Nb3VN4 (P-6m2), (11-20) surface, 7.3 Å film; GGA-PBE; work function Φ 3.53 eV
PdSi (P4/nmm), (001) surface, 15.1 Å film; DFT-LDA; work function Φ 4.54 eV
PtNiSi2, (010) film, about 12 Å thick (on the ordered crystal's own axes), with Ir for the outermost Pt; r2SCAN meta-GGA; work function Φ 4.79 eV
S3Se5V2Zr2, two-dimensional structure; DFT-LDA (remark: doubtful); work function Φ 5.63 eV
BiSScTe2, Zn substituting for Sc in a sheet, 25% Zn doping; r2SCAN meta-GGA (remark: doubtful); work function Φ 5.97 eV
(001)-oriented FeB-type titanium monosilicide surface (Pnma, #62), d_slab = 19.9 Å; GGA-PBEsol; work function Φ 4.13 eV
Cr, (111) film, about 7 Å thick, with Mo for the outermost Cr; GGA-PBEsol; work function Φ 3.70 eV
orthorhombic lanthanum tritelluride (Cmcm, #63), two-dimensional structure, thickness 1 layer; DFT-LDA; work function Φ 5.37 eV [observed: LaTe3 (Cmcm): work function 4.7 eV (film, 20 nm, (010) face, Kelvin probe force microscopy immediately after exfoliation)]
(110)-oriented monoclinic N2SrZn2 surface (P2/m, #10), d_slab = 7.6 Å; vdW-DF (remark: doubtful); work function Φ 2.83 eV
CuIn2 (C2/m), (010) surface, 3.5 Å film; GGA-PBEsol; work function Φ 3.99 eV
monoclinic sodium cuprate(III) (C2/m, #12), (010) facet, d_slab = 5.5 Å; GGA-PBE; work function Φ 5.50 eV
monoclinic ordered Hf0.5Ti0.5Se2 (C2/m, #12), two-dimensional structure, thickness 1 layer; PBE+D3(BJ); work function Φ 5.21 eV
orthorhombic arsenic (Cmce, #64), two-dimensional structure, 3-layer stack; PBE+D3(BJ); work function Φ 4.16 eV [observed: As (R-3m): work function 3.7 eV]
(110)-oriented monoclinic Cr3Se4 surface, d_slab = 3.5 Å; GGA-PBE; work function Φ 4.80 eV
(111)-oriented AuCu3-type In3Y surface, d_slab = 7.9 Å; rVV10; work function Φ 4.11 eV
(100)-oriented rutile vanadium(IV) oxide surface, d_slab = 11.5 Å; r2SCAN meta-GGA; work function Φ 6.05 eV [observed: VO2 (P21/c): work function 4.81 eV]
monoclinic MoNbS4 (Cm, #8), two-dimensional structure, 3-layer stack; r²SCAN+rVV10; work function Φ 6.25 eV
(001)-oriented monoclinic AgCu6 surface (C2/m, #12), d_slab = 11.5 Å; DFT-LDA; work function Φ 4.45 eV
WSSe, Br substituting for Se in a sheet, 1 in 12; GGA-PBEsol (remark: doubtful); work function Φ 4.16 eV
TaTe4 (P4/mcc), (110) surface, 13.8 Å film; GGA-PBEsol; work function Φ 4.03 eV
HfNi, (001) film, about 8 Å thick, with Ti for the outermost Hf; optB88-vdW; work function Φ 4.27 eV
(100)-oriented orthorhombic Cu2Y surface (Imma, #74), d_slab = 6.4 Å; GGA-PBEsol; work function Φ 3.74 eV
(101)-oriented C16 NiZr2 surface, d_slab = 10.2 Å; GGA-PBE; work function Φ 3.53 eV
(001)-oriented tetragonal tungsten silicide surface (I4/mmm, #139), d_slab = 7.8 Å; r2SCAN meta-GGA; work function Φ 4.59 eV [observed: WSi2 (I4/mmm): work function 4.7 eV (300 K)]
hexagonal tantalum(IV) selenide (P6_3/mmc, #194), two-dimensional structure, 2-layer stack; r²SCAN+rVV10; work function Φ 5.57 eV [observed: TaSe2 (P63/mmc): work function 5.5 eV (film, 4 layers, in-situ ultraviolet photoemission)]
(11-20)-oriented trigonal CoINiSb surface (P3m1, #156), d_slab = 3.9 Å; GGA-PBEsol; work function Φ 4.30 eV
(010)-oriented orthorhombic In2NPSr4 surface (Amm2, #38), d_slab = 9.8 Å; GGA-PBE; work function Φ 3.18 eV
(110)-oriented cubic AlAuLaMg surface (F-43m, #216), d_slab = 7.6 Å; revPBE; work function Φ 3.06 eV
(100)-oriented tetragonal NRuTa surface (P4/nmm, #129), d_slab = 7.6 Å; GGA-PBEsol; work function Φ 4.08 eV
(110)-oriented half-Heusler FeSbTi surface, d_slab = 8.3 Å; BLYP; work function Φ 3.45 eV
Ag, (0001) film, about 10 Å thick; RPBE+D3+SOC; work function Φ 4.22 eV
(010)-oriented orthorhombic tungsten diphosphide surface, d_slab = 22.3 Å; AM05; work function Φ 4.86 eV